Simulation summary

compound	symmetry	case	experiment	functional	remark	result
barium strontium oxide BaSrO<sub>2</sub>	#123	-	-	PBE	-	volume 20.1 Å³ per atom
europium aluminum silicide EuAl<sub>2</sub>Si<sub>2</sub>	#164	-	saturation moment per atom = 1.4 μB (single crystal, in a saturating field, 2 K, SQUID magnetisation)	PBE	-	total magnetic moment per atom 1.37 μB per atom
B1 lutetium monosulfide	-	-	-	PBE	-	DOS within ~0.2 eV of E<sub>F</sub> 0.427 states/eV per atom; average electron speed at the Fermi level 9.104 10⁵ m/s; Voigt–Reuss–Hill shear modulus 42.81 GPa; VRH Young's modulus 112.8 GPa; C<sub>11</sub> 258.3 GPa; C<sub>12</sub> 24.78 GPa
Ni-In compound Ni<sub>2</sub>In<sub>3</sub>	#164	-	-	PBE	-	product of resistivity and electron mean free path along the c direction 19.41 10⁻¹⁶ Ω m²
lithium silver fluoride LiAgF<sub>2</sub>	#166	ε_[1-100] = -3%, uniaxial	-	PBE0@PBE	-	calculated minimum direct energy gap 5.622 eV
potassium antimonide KSb<sub>2</sub>	#227	lattice fixed to that of KBi<sub>2</sub>	-	optB88-vdW	doubtful	DOS within ~0.2 eV of E<sub>F</sub> 0.822 states/eV per atom
Ge<sub>3</sub>Br<sub>2</sub>I<sub>4</sub>	#164	(0001) in-plane biaxial strain of -2%	-	rev-vdW-DF2	-	out-of-plane strain ε<sub>⊥</sub> for the (0001) orientation 1.481 %
sodium magnesium fluoride Na<sub>2</sub>MgF<sub>4</sub>	#139	-	-	PBE+D3(BJ)	-	Debye temperature (elastic) 492.1 K
lanthanum aluminum tantalum oxide LaAlTa<sub>2</sub>O<sub>8</sub>	#5	-	-	PBE	doubtful	hole effective mass (harmonic mean over directions) 2.719 m0
cotunnite (lead dichloride)	#62	(001) in-plane biaxial strain of +1.5%	-	r2SCAN	doubtful	hole effective mass (harmonic mean over directions) 4.589 m0
SnSi<sub>3</sub>C<sub>2</sub>Ge<sub>2</sub>	#156	-	-	PET-OMat-S (machine-learned potential)	-	formation enthalpy 0.43 eV/atom
TcNBr	#187	-	-	rVV10	-	volume 14.9 Å³ per atom
lithium thorium nitride Li<sub>2</sub>ThN<sub>2</sub>	#147	under 9 GPa pressure	Li2ThN2 (P-3) at ambient pressure: volume = 13.11 Å³/atom (diffraction)	r2SCAN+rVV10	-	volume 12.1 Å³ per atom
magnesium zinc fluoride Mg<sub>3</sub>ZnF<sub>8</sub>	#44	-	-	PBE	-	volume 11.8 Å³ per atom
sodium calcium zirconium oxide Na<sub>2</sub>CaZrO<sub>4</sub>	#1	-	-	PBEsol	-	calculated electronic band gap 3.42 eV
hafnium vanadium titanium oxide HfVTi<sub>2</sub>O<sub>8</sub>	#35	-	-	PBEsol	-	volume 10.7 Å³ per atom
KAlHf2O6	P4/mmm	-	-	r2SCAN	-	D<sub>calc</sub> 6.593 g/cm³; average nearest-neighbour interatomic distance 2.151 Å; cell parameter a 4.035 Å; cell length c 8.031 Å; average nearest-neighbor distance at the 12-coordinate Al site 2.667 Å
CaCd2ZnO4	P1	-	-	PBEsol	doubtful	hole effective mass (harmonic mean over directions) 0.530 m0
LiF<sub>2</sub>H	#166	(0001) in-plane biaxial strain of +1%	-	PET-OMat-S (machine-learned potential)	-	strain energy 0.396 meV atom⁻¹; mean biaxial stress (tension positive) 0.678 GPa
FeBF5	P4/n	-	-	PBE+U	-	total magnetic moment per atom 0.00 μB per atom
InGaAlAs3	P3m1	-0.75% uniaxial strain along [11-20]	-	GFN1-xTB (tight binding)	without LO-TO splitting	highest Γ-point phonon frequency 327 cm⁻¹
Mo<sub>2</sub>S<sub>3</sub>Se	#8	-	-	LDA	doubtful: it includes the strain energy of another functional's geometry	formation enthalpy -1.00 eV/atom
cubic boron monoarsenide	-	-	volume = 13.63 Å³/atom (diffraction)	PET-OMAD-S (machine-learned potential)	-	volume 13.6 Å³ per atom
strontium calcium ruthenium oxide SrCaRuO<sub>4</sub>	#107	-	-	PBEsol	-	DOS within ~0.2 eV of E<sub>F</sub> 0.461 states/eV per atom